According to DFT-LDA, tetragonal MgCdZn₂S₄ in P-42m, tetragonal (+1% isotropic strain within the (001) plane) has a wavenumber of the lowest-lying optical phonon at the Brillouin zone centre (negative if imaginary) of 67.73 cm-1.
According to HSE06 hybrid DFT, orthorhombic Pt₃S in Cmcm, orthorhombic has a wavenumber of the lowest-lying optical phonon at the Brillouin zone centre (negative if imaginary) of 37.95 cm-1.
According to r2SCAN meta-GGA, tetragonal Ta₃Sc₂Zn in P4/mmm, tetragonal has an E_f of 0.15 eV atom⁻¹.
At the GGA-PBEsol level, Cu2Ge3O8 in C2/m (remark: not the ground state) shows an E_f of -1.30 eV atom⁻¹.
According to r2SCAN meta-GGA, orthorhombic IrNi₅ in Cmmm, orthorhombic has a maximum first-shell bond length around nickel of 2.548 angstrom.
According to PET-OMat-S (machine-learned potential), cubic Ti₂NbGa in Fm-3m, cubic (remark: without LO-TO splitting) has a maximum zone-center phonon frequency (no LO-TO splitting) of 235 cm-1.
At the GGA-PBEsol level, monoclinic ScAl₃N₄ in Pm, monoclinic (+3% isotropic strain within the (100) plane) shows a strain energy Es of 17.86 meV per atom and a mean in-plane stress σ∥ (positive = tensile) of 7.944 GPa.
According to GGA-PBEsol, trigonal AgCaYF₆ in P3, trigonal (remark: doubtful) has a hole conductivity effective mass (directional harmonic mean) of 6.137 m_0.
According to r²SCAN+D3(BJ), HfSH2 in R-3m has a calculated density of 7.489 g/cc, a mean NN distance of 2.146 angstrom, a lattice constant a of 3.424 angstrom, a cell length c of 27.85 angstrom and a mean S-site bond distance (CN = 7) of 2.639 angstrom.
According to GGA-PBEsol, tetragonal PtNi₂Co₃ in P4/mmm, tetragonal has a wavenumber of the lowest-lying optical phonon at the Brillouin zone centre (negative if imaginary) of 91.75 cm-1.
According to optB88-vdW, orthorhombic LaPdNi₄ in Cmmm, orthorhombic has a magnetic moment per atom of 0.18 μB per atom.
At the r²SCAN+D3(BJ) level, Sn2TaSe4Te2 in C2/m (+0.5% biaxial strain in the (001) plane) shows a cell volume per atom of 27.8 Å³/atom.
At the GGA-PBEsol level, LiBaScSb2 in I-4m2 (remark: without LO-TO splitting) shows a maximum zone-center phonon frequency (no LO-TO splitting) of 347 cm-1.
At the r2SCAN meta-GGA level, zinc-blende aluminium arsenide in F-43m, cubic (+3% shear, axes [001] and [110]) shows a wavenumber of the lowest-lying optical phonon at the Brillouin zone centre (negative if imaginary) of 353.2 cm-1, a directionally averaged lattice thermal conductivity κL at 300 K of 99.00 W/(m K) and a directionally averaged lattice thermal conductivity at 300 K without isotope scattering of 99.00 W/(m K). As measured, unstrained AlAs (F-43m) has a thermal conductivity of 80 W/(m K) (300 K).
At the SCAN+rVV10 level, monoclinic MgZnCd₂S₂Se₂ in Pm, monoclinic shows an effective mass of electrons of 0.16 m_0.
At the HSE06 hybrid DFT level, tetragonal Cs₂SiCl₄Br₂ in I4/mmm, tetragonal shows a wavenumber of the lowest-lying optical phonon at the Brillouin zone centre (negative if imaginary) of 36.57 cm-1.
At the HSE06 hybrid DFT level, orthorhombic Sn₂Sb₃As₃ in Fmm2, orthorhombic shows an electronic DOS in a window of about ±0.4 eV centered on the Fermi energy of 0.341 states/eV per atom and a highest Γ-point phonon frequency of the simulation cell of 188.1 cm-1.
According to PET-OMat-S (machine-learned potential), tetragonal TiMoPt₆ in P4/mmm, tetragonal has a Hill shear modulus of 96.52 GPa, a modulus of elasticity (Hill average) of 254.4 GPa, an elastic tensor component C11 of 324.9 GPa, an elastic tensor component C12 of 191.6 GPa, an elastic tensor component C13 of 183.4 GPa and an elastic tensor component C33 of 328.2 GPa.
According to HSE06 hybrid DFT, tetragonal Cs₂Ba₂BiSb in P-4m2, tetragonal has a cell volume per atom of 53.8 Å³/atom.
At the optB88-vdW level, K2CaSnO4 in P2/m shows a cell volume per atom of 15.1 Å³/atom.
At the GFN1-xTB (tight binding) level, r-boron nitride in R3m, rhombohedral shows a computed energy band gap of 4.03 eV. Measurements on it find an optical gap of 5.95 eV (3-layer polytype, 8 K, micro-photoluminescence).
At the GGA-PBEsol level, rhombohedral BaMg₂As₂O₈ in R-3, rhombohedral (remark: without LO-TO splitting) shows a maximum zone-center phonon frequency (no LO-TO splitting) of 882 cm-1.
At the r²SCAN+D3(BJ) level, ZrSe2 in R-3m shows a cell volume per atom of 26.2 Å³/atom.
According to MACE-MPA-0 (machine-learned potential), hexagonal BaAuSn in P6₃/mmc, hexagonal (remark: without LO-TO splitting) has a maximum zone-center phonon frequency (no LO-TO splitting) of 122 cm-1.